ordered Cd0.25Hg0.75S0.25Te0.75 (Amm2, no. 38) by Stillinger-Weber (force field) (remark: without LO-TO splitting) → maximum zone-center phonon frequency (no LO-TO splitting) 334 cm⁻¹
ordered Ga0.8In0.2As0.4Sb0.6 (Imm2, no. 44) by SevenNet-0+D3(BJ) (machine-learned potential) → formation enthalpy -0.14 eV atom⁻¹
Cs2PdIClBr2 (Pm, no. 6) by PET-OMat-S (machine-learned potential) → G_VRH 4.52 GPa, aggregate Young's modulus Y (VRH) 11.31 GPa, Poisson's ratio (Hill) 0.252, longitudinal sound velocity vl (polycrystalline) 1.932 km/s, shear sound speed (polycrystalline) 1.113 km/s, Debye characteristic temperature from elastic data 103.3 K
Fe3Pd3Mn2 (Pmmm, no. 47) by TPSS (remark: not the ground state) → near-Fermi-level density of states (DOS, window half-width ≈ 0.2 eV) 0.932 states/eV per atom, spin polarization near EF -59.20 %, largest local spin magnetic moment μ_spin 3.511 μ_B
ZrMn2Ga3 (P4/mmm, no. 123) by MACE-MPA-0 (machine-learned potential) (remark: doubtful: it relaxed to a cell whose proportions differ from the given one's by over 8%) → volume 15.5 A^3/atom
Mn3Ag2 (I4/mmm, no. 139) by hybrid DFT (HSE06) → volume 17.9 A^3/atom
CdZrN2 (P3m1, no. 156), on the lattice of ZnZrN2 by BLYP → average electron effective mass 0.37 m_e
ordered Ge0.5Si3.5C (Imm2, no. 44), at 3 GPa by DFT (PBEsol) → volume 14.0 A^3/atom
BaLaNiSbO6 (Cm, no. 8), on the lattice of BaLaNiBiO6 by hybrid DFT (HSE06) → largest local spin magnetic moment μ_spin 1.746 μ_B
ordered In0.8Ga0.2N (I4/m, no. 87), -1.6% uniaxial strain along [100] by hybrid DFT (HSE06) → calculated VBM–CBM gap 1.32 eV [observed: In0.8Ga0.2N (alloy, P63mc): band gap = 0.98 eV (film, 10 K, photoluminescence)]
TiTaMo5 (Fmm2) by DFT (PBEsol) → calculated VBM–CBM gap 0.00 eV
ordered In0.25Ga0.75N (R3m, no. 160), +3% shear strain between [0001] and [1-100] by DFT (r2SCAN) → average electron effective mass 0.12 m_e
Pt2NiAl3 (Ibam, no. 72) by TM → reflectance R at λ = 589 nm 66.12 %, RI at 589 nm 2.585, k (589 nm) 4.203, RI at 193 nm 1.043, k (193 nm) 1.792
fluorite-type LaH2 (Fm-3m, no. 225) by DFT (r2SCAN) → C44 51.48 GPa, Poisson's ratio (Hill) 0.259, longitudinal sound velocity vl (polycrystalline) 4.691 km/s, shear sound speed (polycrystalline) 2.676 km/s, Debye characteristic temperature from elastic data 357.8 K [observed: Debye temperature = 243 K]
KAuO2 (Cmcm, no. 63) by DFT (PBEsol) → calculated VBM–CBM gap 1.39 eV
Ca2AuCu4As3 (P-4m2, no. 115), +2.4% biaxial strain in the (001) plane by DFT (r2SCAN) → near-Fermi-level density of states (DOS, window half-width ≈ 0.2 eV) 0.301 states/eV per atom, mean in-plane stress σ∥ (positive = tensile) 1.958 GPa
indium beta-alumina (InAl11O17), +2% biaxial strain in the (10-10) plane by DFT (PBEsol) → calculated VBM–CBM gap 3.78 eV
Sr2LuFeO6 (Fm-3m, no. 225) by DFT (r2SCAN) (remark: not the ground state; doubtful) → orientationally averaged effective hole mass (harmonic average) 1.526 m_e
YB (Cmcm, no. 63) by rMS-RPBEl → near-Fermi-level density of states (DOS, window half-width ≈ 0.2 eV) 0.639 states/eV per atom, mean Fermi speed 4.119 10⁵ m/s
ordered LaCuAl0.5Ga2.5 (Amm2, no. 38), -2.4% uniaxial strain along [001] by HISS+SOC → calculated VBM–CBM gap 0.00 eV
AuAg2 (Immm, no. 71) by DFT (r2SCAN) → near-Fermi-level density of states (DOS, window half-width ≈ 0.2 eV) 0.251 states/eV per atom, mean Fermi speed 12.39 10⁵ m/s, G_VRH 29.76 GPa, aggregate Young's modulus Y (VRH) 82.47 GPa, Poisson's ratio (Hill) 0.386, longitudinal sound velocity vl (polycrystalline) 3.483 km/s
V2RhPd (P4/mmm, no. 123) by HISS → min. optical phonon freq. at Γ (imag. as negative) 90.12 cm⁻¹
Mo2W3Ni (Amm2, no. 38), at 8 GPa by DFT (PBEsol) → near-Fermi-level density of states (DOS, window half-width ≈ 0.2 eV) 1.190 states/eV per atom
MnFe3B4 (Cm, no. 8) by DFT (r2SCAN) → near-Fermi-level density of states (DOS, window half-width ≈ 0.4 eV) 0.423 states/eV per atom, spin polarization near EF -34.33 %, largest local spin magnetic moment μ_spin 2.427 μ_B, relative energy vs. Pmm2 ordering -1.745 meV per atom
ordered In0.2Ga0.8P0.6Sb0.4 (Imm2, no. 44), +0.8% uniaxial strain along [001] by DFT (r2SCAN) → strain energy 0.352 meV per atom, uniaxial stress (+ tensile, − compressive) 0.630 GPa
Hf2TlC MAX phase, +3% uniaxial strain along [0001] by DFT (r2SCAN) → lattice parameter a 3.313 Å, lattice parameter c 15.17 Å, crystallographic density Dx 13.21 g/cm^3, mean nearest-neighbor separation 2.503 Å, distance from hafnium to the closest atom in its first coordination shell 2.268 Å, longest Hf bond length in the first coordination shell 2.268 Å [observed: unstrained Hf2TlC (M2AX (211 MAX phase), P63/mmc): density = 13.65 g/cm³ (theoretical density from lattice parameters); unstrained Hf2TlC (MAX phase, P63/mmc): a = 3.32, c = 14.62 Å]
MnCoC2 (Pm, no. 6) by DFT (PBEsol) → near-Fermi-level density of states (DOS, window half-width ≈ 0.2 eV) 0.710 states/eV per atom, mean Fermi speed 2.388 10⁵ m/s, spin polarization near EF 30.18 %, largest local spin magnetic moment μ_spin 1.756 μ_B
Li3TaSe4 (I-42m) by hybrid DFT (HSE06) → average electron effective mass 1.24 m_e
Ti2WGe2 (P4/mbm, no. 127) by DFT (PBEsol) → min. optical phonon freq. at Γ (imag. as negative) 87.63 cm⁻¹
TiV3Co8 (P-4m2), on the lattice of TiV3Cr8 by PBEsol+DMFT → maximum long-time d-shell magnetic moment in the paramagnetic phase 0.860 μ_B, highest instantaneous on-site magnetic moment of the d electrons 2.135 μ_B, quasiparticle mass enhancement 1/Z 1.698
Ni5PdSi3 (Amm2, no. 38) by DFT (PBEsol) → formation enthalpy -0.59 eV atom⁻¹
In2AlPAs2 (P3m1), at 1.5 GPa by hybrid DFT (HSE06) → volumetric strain -2.139 %